orthorhombic GaCr5 (Cmmm, No. 65) / r2SCAN meta-GGA / net spin moment 0.50 Bohr magnetons per atom
chalcopyrite BeGeAs2, put: donor, on: anion, density: saturated, kelvin: 300, level: r2scan / py-sc-fermi, on r²SCAN's energies and band edges / log₁₀ of the number of donor atoms incorporated in the lattice per cubic centimeter 16.3
tetragonal Mn4PbSr7Sb4O24 (I-4, No. 82) / r2SCAN meta-GGA / mass density 6.35 g/cm^3 / energy above the convex hull of competing phases 9 meV/atom / cohesive energy per atom 5.04 eV per atom
orthorhombic Pr2SrO4 (Pnma, No. 62) / HSE06 hybrid DFT (remark: 4f levels left out) / computed direct gap Eg^dir 4.66 eV / computed band-gap energy (incl. SOC) 4.63 eV
Hg7Cd24NbTe32 (Cm), (001) surface / r²SCAN+rVV10 / γ_surf 0.40 J m⁻²
trigonal Mg4Bi2O9 (P-3c1, No. 165) / HSE06 hybrid DFT / computed direct gap Eg^dir 2.89 eV / computed band-gap energy (incl. SOC) 2.90 eV
tetragonal Zn5Te4Se (I-4, No. 82) / a fit to the RPA's screening (on r²SCAN's bands) / inverse screening length μ 1.18 Å⁻¹
rhombohedral Ni9Mg2Pr(11-26) surface (R-3m, No. 166) / r2SCAN meta-GGA / electron work function 3.90 eV
monoclinic Hf3Sc2BN4 (C2/m, No. 12) / r2SCAN meta-GGA / K0 227 GPa
orthorhombic Al6Fe5 (Immm, No. 71) / r2SCAN meta-GGA / root-mean-square band velocity at EF 2.54 10⁵ m/s / ωp,a 2.85 eV / plasma frequency along the b axis 1.62 eV / intraband plasma frequency for c-axis polarisation 1.94 eV
rhombohedral Pd3Se4 (R-3m, No. 166) / vdW-DF-cx / net spin moment 0.00 Bohr magnetons per atom
tetragonal MnMgTe2 (P-4m2, No. 115) / r²SCAN+U / cell volume per atom 33.3 A^3/atom
monoclinic USb2O6 (C2/m, No. 12) / r²SCAN+U+rVV10 / K0 49 GPa
CaPt2Ge2 (P4/nmm), (101) surface / r2SCAN meta-GGA / electron work function 3.29 eV
LiCuSe2 (P21/c) / r²SCAN+rVV10 / cell volume per atom 20.6 A^3/atom
trigonal YSiTe3 (P-31m, No. 162) / r²SCAN+rVV10 / mass density 4.98 g/cm^3 / energy above the convex hull of competing phases 7 meV/atom / cohesive energy per atom 4.22 eV per atom
orthorhombic GaSm3O6 (Cmc21, No. 36) / r²SCAN+rVV10 / cell volume per atom 14.1 A^3/atom [experiment: volume 14.28 Å³/atom (diffraction)]
cubic U4K3O12 (Im-3m, No. 229) / HSE06 hybrid DFT / computed electronic band gap 1.53 eV
tetragonal Hg3Zr5(103) surface (P4/mmm, No. 123) / r2SCAN meta-GGA / γ_surf 1.54 J m⁻²
tetragonal AlMg2AgS4 (I-42m, No. 121) / r2SCAN meta-GGA / K0 64 GPa
tetragonal Ce5Si3 (I4/mcm, No. 140) / r2SCAN meta-GGA / formation energy -0.63 eV per atom
trigonal RbK3Te2O6 (P-3, No. 147) / r2SCAN meta-GGA / net spin moment 0.00 Bohr magnetons per atom
hexagonal Ni12Tm2As7 (P-6, No. 174) / r2SCAN meta-GGA / formation energy -0.55 eV per atom
Nb5Ge (Cmmm) / r2SCAN meta-GGA / formation energy -0.19 eV per atom
chalcopyrite SnMgSb2 / DD-r²SCANH with spin-orbit coupling / difference between the lowest direct and fundamental band gaps (E_dir − Eg) in DD-r2SCANH 0.00 eV
Ba4Au7AlF32 (P1) / r2SCAN meta-GGA / shear modulus 10 GPa / Young's modulus of elasticity 28 GPa
monoclinic CoMg7Li8Rb8O16 (Cm, No. 8) / r2SCAN meta-GGA / cell volume per atom 13.8 A^3/atom
rhombohedral MnZnCl4 (R-3m, No. 166), face: (0 0 1) / r²SCAN+U+rVV10 / Wulff area ratio A_{hkl}/A_total for the dominant form 45 % / degree of flatness of the equilibrium particle shape 2.777 / elongation of the equilibrium morphology 1 / sphericity of the equilibrium crystal shape 0.80 / contribution of {001} to the surface area of the equilibrium crystal shape (ECS) 45 %
orthorhombic IrNi31Mo16 (Fmm2, No. 42) / GGA-PBEsol / net spin moment 0.00 Bohr magnetons per atom
1T-RhTe2 / r²SCAN+D4 / net spin moment 0.00 Bohr magnetons per atom
orthorhombic perovskite TiBaO3 / HSE06 hybrid DFT / computed electronic band gap 3.65 eV [experiment: TiBaO3 (P4mm): band gap 3.3 eV (n-type)]
monoclinic Ga24In7YO48 (Cm, No. 8) / B3LYP / computed electronic band gap 3.62 eV